Simulation summary

rhombohedral BaPdZn2 (No. 166) by r2SCAN -> Ba 5p PDOS per atom integrated over occupied states 6.0, E_F-referenced center of mass of the occupied Ba 5p partial DOS -14.33 eV, Pd 4d PDOS per atom integrated over occupied states 9.6, E_F-referenced center of mass of the occupied Pd 4d partial DOS -3.09 eV, Zn 3d PDOS per atom integrated over occupied states 10, E_F-referenced center of mass of the occupied Zn 3d partial DOS -7.50 eV
Pb2UO2(TeO3)3 (P21/c) by r2SCAN -> calculated energy gap 2.03 eV
cubic SrSc2O4 (No. 227) by r2SCAN -> conduction-band effective mass 0.95 m0
monoclinic VO2(IO3) (No. 9) by r2SCAN+rVV10 -> VB1–VB2 splitting 0.15 eV
orthorhombic Mn(N2H4)(SO4) (No. 56) by r2SCAN -> compression modulus 38 GPa
rhombohedral CuNiSeS (No. 160) by r2SCAN -> net magnetization 0.00 μB/atom
monoclinic Sr2TiMoO6 (No. 12) by r2SCAN+U shifted to the HSE06 gap -> RI (long-wavelength limit) 2.46, ion-clamped dielectric constant 6.03, real part of the complex refractive index at 589 nm 2.71, long-wavelength birefringence 0.046, birefringence Δn at 589 nm 0.276, energy at which direct absorption first reaches 1 per micrometre 1.05 eV
orthorhombic Pd5Au6In (No. 65) by r2SCAN -> mean net atomic charge of Pd from Bader analysis 0.01 e, mean net atomic charge of Au from Bader analysis -0.18 e, mean net atomic charge of In from Bader analysis 0.99 e
K2TlMnI6 (P1) by HSE06 -> calculated minimum direct band gap 0.41 eV
huntite-type YbAl3(BO3)4 by r2SCAN -> elastic tensor component C11 407 GPa, elastic tensor component C12 226 GPa, elastic tensor component C13 96.6 GPa, elastic tensor component C33 278 GPa, elastic tensor component C44 71.1 GPa, elastic tensor component C14 32.1 GPa
hexagonal Ca3SbN (No. 194) by r2SCAN + SOC -> valence-band spin splitting 0.00 meV, spin-splitting parameter α of the valence band 0.00 eV Å, conduction-band spin splitting 0.00 meV, spin-splitting parameter α of the conduction band 0.00 eV Å
monoclinic Fe2Pd(P2O7)2 (No. 14) by r2SCAN+U -> average atomic basin volume of iron from Bader analysis 7.5 Å3, average atomic basin volume of palladium from Bader analysis 20.0 Å3, average atomic basin volume of phosphorus from Bader analysis 2.8 Å3, average atomic basin volume of oxygen from Bader analysis 15.7 Å3
hexagonal La3NiPt2Sn3 (No. 189) by r2SCAN -> nearest-neighbour bond length d(Ni–Sn) 2.75 Å, nearest-neighbour bond length d(Pt–Sn) 3.00 Å, nearest-neighbour bond length d(La–Pt) 3.10 Å
cubic BaSrCeFeO6 (No. 216) by HSE06 -> calculated energy gap 0.00 eV
hexagonal Zr2Ni12P7 (No. 174) by r2SCAN -> average atomic basin volume of zirconium from Bader analysis 13.0 Å3, average atomic basin volume of nickel from Bader analysis 10.3 Å3, average atomic basin volume of phosphorus from Bader analysis 14.0 Å3
UNi5 (F-43m) by r2SCAN -> formation enthalpy -0.21 eV atom⁻¹ [observed: formation enthalpy -237.2 kJ/mol (295 K, solution calorimetry in liquid aluminium)]